Computed values

r²SCAN+rVV10 predicts that alpha-V2O5 has an a-axis CTE at room temperature of -0.7 10⁻⁶/K, an αb (300 K) of -4.4 10⁻⁶/K and a linear thermal expansion coefficient along the c axis at room temperature of 43.0 10⁻⁶/K. Experimentally, it has a linear thermal expansion coefficient of 17.2 10⁻⁶/K (303 to 902 K, X-ray powder diffraction) and a linear thermal expansion coefficient of 35.2 10⁻⁶/K (along c, 303 to 902 K, X-ray powder diffraction).
r²SCAN+U predicts that SrCo(PO4)2 [C2/m] has a ΔHf of -2.34 eV/atom.
DFT (r2SCAN) gives double perovskite Cs2NaBiF6 a Bi–F nearest-neighbor distance of 2.27 Å, a Na–F nearest-neighbor distance of 2.31 Å and a Cs–F nearest-neighbor distance of 3.24 Å.
DFT (r2SCAN) predicts that CuMnHfSe4 [Imma] (remark: may be too low, without LO-TO splitting) has a maximum phonon wavenumber of 235 cm⁻¹.
hybrid DFT (HSE06) predicts that Na3CaMg3AlF14 [R-3m] has a high-frequency dielectric constant ε∞ of 1.88, an optical index n of 1.37, a Δn of 0.005, a reflectivity below the band gap of 0.024 and an electronic polarisability of 14.0 Å³ per formula unit.
DFT (r2SCAN) predicts that Ba2Hf3O8 [C2/m] (temperature: 300 K) has a lattice contribution to the thermal conductivity of 5.5 W/mK, a lattice thermal conductivity κ_pure of isotopically pure material of 5.5 W/mK, a lattice thermal conductivity κL for 100 nm grains of 3.4 W/mK, a lattice component of thermal diffusivity of 2.7 mm²/s, a CV of 2.03 MJ/(m³ K) and a mode-heat-capacity-weighted average anharmonic linewidth as a percentage of frequency of 2.2.
DFT (r2SCAN) predicts that Mg2CdS3 [Fdd2] (remark: signs depend on the cell's orientation) has a d15 of 10.2 pC/N, a d24 of -10.4 pC/N, a d31 of 5.0 pC/N, a d32 of -5.0 pC/N and a d33 of 0.0 pC/N.
DFT (r2SCAN) predicts that Mg3TeO6 [R-3] has a maximum phonon wavenumber of 802 cm⁻¹, a highest LO phonon frequency at Γ of 802 cm⁻¹, a phonon band center of 405 cm⁻¹, a Debye temperature from the mean phonon frequency of 777 K, a largest phonon DOS gap of 84 cm⁻¹ and a ZPE of 75.3 meV per atom. In experiments on it, the Debye temperature is 320 K.
r²SCAN+U predicts that NiMnF6 [R-3] (temperature: 600 K) has a 3rd-order/2nd-order force ratio in percent for thermal displacements with classical statistics of 24, a four-phonon share of heat-carrying phonon scattering in per cent of 16 and a percentage contribution of tunneling to thermal conductivity of 10.
DFT (r2SCAN) gives ScGaAl2O6 [C2/c] a position of the strongest infrared absorption band of 685 cm⁻¹, an intensity of the strongest IR band of 1228 km/mol, a total IR intensity of 8062 km/mol and a highest polar LO phonon frequency of 901 cm⁻¹.
HSE06 + SOC gives holes in NaTaN2 [R-3m] a thermoelectric power (TEP) at 600 K with doping of 1e+18 per cubic centimetre of 580 uV/K, a thermoelectric power (TEP) at 600 K with doping of 1e+19 per cubic centimetre of 383 uV/K, a thermoelectric power (TEP) at 600 K with doping of 1e+20 per cubic centimetre of 200 uV/K and a thermoelectric power (TEP) at 600 K with doping of 1e+21 per cubic centimetre of 107 uV/K.
HSE06 + SOC gives conduction electrons in NaHgPO4 [Cmcm] a thermoelectric power (TEP) at room temperature with doping of 1e+18 per cubic centimetre of -388 uV/K, a thermoelectric power (TEP) at room temperature with doping of 1e+19 per cubic centimetre of -199 uV/K and a thermoelectric power (TEP) at room temperature with doping of 1e+20 per cubic centimetre of -61 uV/K.